Calculated properties

Formula; Symmetry; System; Functional; Result; measured
Zr6NbN7; R-3m; -1.5% biaxial strain in the (0001) plane, other dimensions held; BLYP; density of states within about 0.4 eV of the Fermi level 0.330 states/eV per atom; -
YbMn2Sb2; P-3m1; -; DFT-PBE; largest spin moment on one atom 4.197 μB; ordered moment = 3.6 μB (trigonal CaAl2Si2-type, for Mn, neutron diffraction)